DFT results

With LDA, we obtain for CoNiO2 (P2/m) (+2.4% biaxial strain in the (001) plane, other dimensions held) a maximum site-projected spin moment of 2.275 Bohr magnetons, a strain energy per atom of 16.03 meV per atom and an average in-plane normal stress (+ tensile, − compressive) of 11.80 GPa.
Calculations on Hf$_{2}$TiVO$_{8}$ (Cm) (+1% (100) biaxial strain) with r²SCAN yield a maximum site-projected spin moment of 0.745 Bohr magnetons, a strain energy per atom of 2.128 meV per atom and an average in-plane normal stress (+ tensile, − compressive) of 2.604 GPa.
Calculations on LiBiCr$_{2}$O$_{6}$ (Cmm2) with PBE+U yield a maximum site-projected spin moment of 2.140 Bohr magnetons.
Calculations on KLiMn$_{3}$O$_{6}$ (C2) with PBEsol yield a maximum site-projected spin moment of 3.543 Bohr magnetons.
Calculations on EuSrTi2O6 (I-42m) (-1% biaxial strain in the (100) plane) with PBEsol yield a maximum site-projected spin moment of 6.429 Bohr magnetons, a strain energy per atom of 2.973 meV per atom and an average in-plane normal stress (+ tensile, − compressive) of -3.876 GPa.
With r²SCAN, we obtain for Hf$_{2}$ZrVO$_{8}$ (Cmmm) a maximum site-projected spin moment of 0.995 Bohr magnetons.
With PBE, we obtain for LiGdOS (P4/nmm) a maximum site-projected spin moment of 6.770 Bohr magnetons.
With WC, we obtain for Bi$_{2}$FeAlO$_{6}$ (C2/m) (remark: doubtful) a maximum site-projected spin moment of 2.084 Bohr magnetons.
With LDA+U, we obtain for Li$_{2}$NiW$_{2}$O$_{8}$ (P$\bar{1}$) (-1% (010) biaxial strain) a maximum site-projected spin moment of 1.725 Bohr magnetons. In experiments on unstrained Li2NiW2O8 (triclinic, P-1), the ordered moment is 1.8 μB (for Ni, 1.5 K, neutron powder diffraction).
With PBE, we obtain for ScNb$_{2}$Co$_{5}$B$_{2}$ (Cmmm) a maximum site-projected spin moment of 0.000 Bohr magnetons.
Calculations on chromium aluminum niobium selenide (Cr₂AlNbSe₆) (R3) (under biaxial strain of +1.5% in the (0001) plane, other dimensions fixed) with HSE06 yield a maximum site-projected spin moment of 3.070 Bohr magnetons.
Calculations on V$_{2}$Rh$_{4}$O$_{9}$ (Pbam) with PBE+U yield a maximum site-projected spin moment of 1.910 Bohr magnetons.
With r²SCAN, we obtain for lithium manganese(III) oxide (P$\bar{1}$) (-4.5% (001) biaxial strain) a maximum site-projected spin moment of 3.540 Bohr magnetons. When LiMnO2 (Pmmn) is measured, the ordered moment is 3.69 μB (for Mn, at 11 K, by neutron diffraction, on a powder).
Calculations on H$_{4}$MnO$_{2}$Br$_{2}$ (C2/m) with HSE06 (remark: not the ground state) yield a maximum site-projected spin moment of 4.585 Bohr magnetons.
Calculations on CdNiSi2O6 (C2/c) with PBEsol yield a maximum site-projected spin moment of 1.653 Bohr magnetons.
Calculations on RbBaMnO$_{3}$ (Cmce) with PBE+U yield a maximum site-projected spin moment of 3.820 Bohr magnetons.
With PBE+U, we obtain for LiFeF4 (P21/c) a maximum site-projected spin moment of 4.420 Bohr magnetons.
With r²SCAN, we obtain for FeNi4Ag3O8 (C2/m) a maximum site-projected spin moment of 3.960 Bohr magnetons.
Calculations on calcium manganite (P6$_{3}$/mmc) with r²SCAN (remark: not the ground state) yield a maximum site-projected spin moment of 2.751 Bohr magnetons. Experiment gives CaMnO3 (perovskite, Pnma) an ordered moment of 2.6 μB (for Mn, neutron diffraction).
Calculations on V$_{2}$WTiO$_{8}$ (Pm) (using the Nb$_{2}$WTiO$_{8}$ cell parameters) with PBE (remark: doubtful) yield a maximum site-projected spin moment of 1.689 Bohr magnetons.
With WC, we obtain for NaCrO2 (C2/m) (at 4.5 GPa) a maximum site-projected spin moment of 2.707 Bohr magnetons.
With PBE+U, we obtain for Mn$_{2}$GaAlO$_{5}$ (P6$_{3}$/mmc) a maximum site-projected spin moment of 4.560 Bohr magnetons.
Calculations on Li$_{5}$Cr$_{2}$Ni$_{5}$O$_{12}$ (C2) with r²SCAN yield a maximum site-projected spin moment of 2.520 Bohr magnetons.
Calculations on HfVTi$_{2}$O$_{8}$ (Cmm2) (+1% (100) biaxial strain) with optB86b-vdW yield a maximum site-projected spin moment of 0.903 Bohr magnetons.